alpha-Ti (P63/mmc), biaxially strained by -1.5% in the (0001) plane by DFT-PBEsol => ab-plane electron-phonon resistivity at 300 K 46.71 μΩ-cm, c-axis resistivity due to electron-phonon scattering at 300 K 41.42 μΩ-cm, electron-phonon coupling constant λ 0.537, electronic MFP λ_e (T = 300 K) 2.908 nm; vs lab value: unstrained Ti (P63/mmc): resistivity 48 μΩ cm (single crystal, along c, 273 K); unstrained Ti (hcp, P63/mmc): electron–phonon coupling constant 0.38; unstrained Ti (hexagonal, P63/mmc): resistivity 45.4 μΩ cm (single crystal, in the basal plane, 298 K)
galena (PbS) (Fm-3m), at p = 2 GPa by PET-OMAD-S (machine-learned potential) (remark: without LO-TO splitting) => top zone-centre optical mode 95 cm^-1; vs lab value: PbS (Fm-3m) at ambient pressure: highest zone-centre phonon 65.04 cm⁻¹ (300 K, zone-centre TO phonon)
zincblende ZnSe, biaxially strained by +0.8% in the (001) plane by Stillinger-Weber (force field) => strain energy per atom 0.841 meV atom⁻¹, average of the two in-plane principal stresses (tension taken as positive) 0.745 GPa
InScN2 (R3m) by PET-OMat-S (machine-learned potential) => incompressibility 127 GPa
O3-NaCoO2, biaxially strained by -0.5% in the (0001) plane by DFT-PBEsol => average electron effective mass 1.07 m₀
zincblende HgTe by DFT (LDA) => atomic volume 33.6 Å3/atom; vs lab value: volume 34.01 Å³/atom (diffraction)
Ca2N (R-3m), biaxially strained by +0.75% in the (0001) plane by DFT-PBEsol => resistivity–mean free path product in the basal plane 22.04 10⁻¹⁶ Ω m², ρ_0λ along c 252.2 10⁻¹⁶ Ω m², strain energy per atom 1.083 meV atom⁻¹, average of the two in-plane principal stresses (tension taken as positive) 0.975 GPa
CoNi3Al4 (Im-3m) by DFT-PBE (remark: doubtful: it includes the strain energy of another functional's geometry) => ΔH_f -0.62 eV/atom
In2PSb (P3m1) by PET-OMAD-S (machine-learned potential) => Voigt–Reuss–Hill shear modulus 20.65 GPa, Young's modulus (Voigt–Reuss–Hill average) 54.44 GPa, elastic modulus C11 78.14 GPa, elastic modulus C12 39.29 GPa, elastic modulus C13 28.87 GPa, elastic modulus C33 99.55 GPa
WSi (Pm-3m) by WC => calculated band-gap energy 0.00 eV
pyrite-type RuS2 (Pa-3) by DFT-PBEsol (remark: without LO-TO splitting) => top zone-centre optical mode 438 cm^-1
Cu3Au-type ScPt3 by DFT-r2SCAN => electronic MFP λ_e (T = 300 K) 8.702 nm